[r²SCAN+rVV10] MgCd2Te3 (0 1 0) surface [Cc]: semilocal electron affinity = 3.99 eV, semilocal ionisation energy = 5.76 eV
[r²SCAN+rVV10] chalcopyrite ZnSiP2 [I-42d]: energy of formation = -0.40 eV/atom; vs expt.: formation enthalpy -123.9 kJ/mol
[a fit to the RPA's screening (on r²SCAN's bands)] PbFCl-type ZrOS: inverse range of the screening = 1.45 Å⁻¹
[r²SCAN] Y2IrGe [Amm2]: calculated band gap = 0.00 eV
[r²SCAN+rVV10] ScAsS (0 0 1) surface [P4/nmm]: ionization energy = 5.70 eV
[r²SCAN+rVV10] CdInAsTe [R3m], Vac_{Te}^× defect: change of the net moment by a vacancy = 0.00 μB
[HSE06 with spin-orbit coupling] InSiTe3 [R-3]: excess of the least direct gap over the band gap by HSE06 with spin-orbit coupling = 0.14 eV, narrowing of HSE06's band gap by spin-orbit coupling = 0.23 eV
[r²SCAN] Sc6Te5S [C2/m]: shear modulus = 38 GPa, Young's modulus = 95 GPa
[r²SCAN+rVV10] CuHg2AlS4 (0 0 1) surface [I-42m] (remark: may be polar): surface energy = 1.45 J/m2
[r²SCAN] Ti3VMo (1 1 -2) surface [C2/m]: surface energy = 2.23 J/m2
[r²SCAN] MgZr3N [Cmcm]: volume = 18.7 Å³/atom
[r²SCAN+U] TiV2O6 (2 0 1) surface [Cm] (remark: may be polar): surface energy = 0.66 J/m2
[r²SCAN+rVV10] ThWSn2 [Pnma]: density = 11.07 g/cm³, energy above competing phases = 455 meV/atom, cohesive energy = 5.43 eV/atom, states at Fermi level = 0.80 per eV per atom
[r²SCAN] CuO [P42/mmc]: largest atomic moment = 0.58 μB, magnetisation = 0.00 T, lead of parallel spins over the best other order = -39 meV per magnetic atom; vs expt.: CuO (monoclinic, C2/c): ordered moment 0.6 μB (for Cu)
[r²SCAN] Mn13Ge2 [C2/m]: density = 6.66 g/cm³, energy above competing phases = 15 meV/atom, cohesive energy = 3.39 eV/atom, states at Fermi level = 0.55 per eV per atom
[r²SCAN+rVV10] Sr3SbAs2 [P-62m]: energy of formation = -1.23 eV/atom
[r²SCAN] tetragonal Pt2Si (0 0 1) surface: work function = 5.07 eV; vs expt.: Pt2Si (I4/mmm): work function 5.6 eV (approximate mid-value of reported values)
[r²SCAN+U] Cs2MnF5 [P4/mmm]: bulk modulus = 23 GPa
[r²SCAN] 6H-Ba3InIr2O9 (remark: the magnetic order is undecided): net moment = 0.00 μB/atom
[r²SCAN] bct Sn [I4/mmm]: volume = 27.3 Å³/atom; vs expt.: volume 29.51 Å³/atom (diffraction)
[r²SCAN+rVV10, without spin-orbit coupling, at 300 K] luzonite-type Ga3AlAs4: density-of-states mass of the electrons = 0.12 mₑ, density-of-states mass of the holes = 1.44 mₑ
[r²SCAN] ZrNb2C2 [R-3m]: net moment = 0.00 μB/atom
[HSE] Mg15PbB144N16 [R3m]: calculated band gap = 2.07 eV
[r²SCAN] PdTlAs (0 0 1) surface [P4/nmm]: work function = 3.49 eV